Compound & Space group & System & Functional & Remark & Result & experiment \\
\hline
La4Pd3PtP2As2O4 & Fmm2 & - & PBEsol & - & heat of formation -1.98 eV atom⁻¹ & - \\
tetragonal Nb6MoCr(100) slab & I4/mmm & 9.0 Å thick film & SevenNet-0 (machine-learned potential) & - & surface formation energy 2.33 J/m² & - \\
triclinic Sb2SeTe2 & P-1 & - & r²SCAN+D3(BJ) & - & average volume per atom 30.9 Å^3/atom & Sb2SeTe2 (R-3m): volume 30.32 Å³/atom (302 K, diffraction) \\
RhFeNi2O6 & R3 & Ru substituting for Rh, 1 in 4 & r²SCAN & doubtful & calculated HOMO-LUMO gap 0.000 eV & - \\
LaRh4Sn6 & I-42m & - & r²SCAN+SOC & - & average DOS within approximately ±0.4 eV of the Fermi level 0.404 states/eV per atom & - \\
tetragonal Ti2TaNbN4(100) slab & I4/mmm & 10.8 Å thick film & HSEsol & - & WF 2.93 eV & - \\
monoclinic Co2Hf3Ge4 & C2/m & - & LDA & - & calculated band gap 0.00 eV & - \\
MgPt2Al & I4/mmm & (100) surface, 6.1 Å film & HSE03+SOC & doubtful: it includes the strain energy of another functional's geometry & surface formation energy 1.57 J/m² & - \\
orthorhombic Cs2Pd3S4 & Fmmm & - & r²SCAN & - & unit-cell parameter a 6.328 Å; cell length b 10.71 Å; c 14.35 Å; ρ 4.871 g/cm^3; average distance from each atom to its closest neighbor 2.644 Å; shortest interatomic contact 2.356 Å & a = 6.275 Å (diffraction, on the paper's own axes); Cs2Pd3S4 (C2/m): density 4.93 g/cm³ (pycnometry) \\
cubic K3GaH6 & Fm-3m & - & SG4 & - & heat of formation -0.05 eV atom⁻¹ & - \\
tetragonal Sr2Cu3Ga4Ge & P-4m2 & In at the Ge position, 1-in-4 replacement & BEEF-vdW & doubtful: it includes the strain energy of another functional's geometry & substitution energy E_sub 0.15 eV & - \\
Si2S3Se & Cm & Cl substituting for S (site 2 of 3), 1 in 24 & rVV10 & - & substitution energy E_sub 1.40 eV & - \\
Ta2Ru3Si2 & R3m & Pd substituting for Ru (site 1 of 3), 1 in 12 & r²SCAN & - & calculated max. energy gap near EF 0.424 eV; calculated HOMO-LUMO gap 0.000 eV & - \\
rhombohedral Pd3CuSe6 & R3 & Ni at the Pd position (site 1 of 3), 1-in-12 replacement & optB86b-vdW & - & average DOS within approximately ±0.4 eV of the Fermi level 0.462 states/eV per atom & - \\
trigonal U3Ru2NiAl3 & P31m & neutral interstitial H atom, cell size N_atoms = 27 & LDA & - & average DOS within approximately ±0.4 eV of the Fermi level 1.789 states/eV per atom; spin polarization P close to the Fermi level 39.43 %; net spin magnetic moment per cell 12.13 μ_B; largest atomic spin magnetic moment 1.173 μ_B & - \\
tetragonal K3H2F & I4/mmm & O at the F position, 1-in-9 replacement & LDA & - & net spin magnetic moment per cell 0.999 μ_B; largest atomic spin magnetic moment 0.642 μ_B & - \\
rhombohedral Pt3Ni5 & R3m & - & mTASK & - & average DOS within approximately ±0.4 eV of the Fermi level 0.905 states/eV per atom; spin polarization P close to the Fermi level -66.27 %; largest atomic spin magnetic moment 1.121 μ_B & - \\
Ba2IrO6 & Fm-3m & (110) surface, 11.4 Å film & HSE06 & - & calculated band gap 0.00 eV & - \\
orthorhombic Sc4IrAl3 & Pmmm & neutral Sc monovacancy (next to 6 Al, 2 Ir and 6 Sc), 32-atom supercell, referenced to the pure elements & MACE-MPA-0 (machine-learned potential) & - & E_f 1.78 eV & - \\
trigonal Sc2Se & P-3m1 & neutral interstitial H atom, 27-atom supercell, referenced to the pure elements & r²SCAN & - & E_f -1.31 eV & - \\
trigonal BaCu2Se2(11-20) slab & P-3m1 & 10.4 Å thick film & PBEsol+D3 & doubtful: it includes the strain energy of another functional's geometry & surface formation energy 0.51 J/m² & - \\
orthorhombic CoGe(100) slab & Pnma & 5.4 Å thick film & PBEsol+SOC & - & average DOS within approximately ±0.2 eV of the Fermi level 1.106 states/eV per atom; largest atomic spin magnetic moment 1.215 μ_B; max. abs. orbital moment on a single atom 0.116 μ_B & - \\
orthorhombic WSSe & Pnma & two-dimensional structure, 1 ML & rVV10 & - & E_vac − E_VBM 5.48 eV & - \\
Ba4Zn4P2BiSbO2 & P1 & - & LDA & doubtful: it includes the strain energy of another functional's geometry & heat of formation -1.23 eV atom⁻¹ & - \\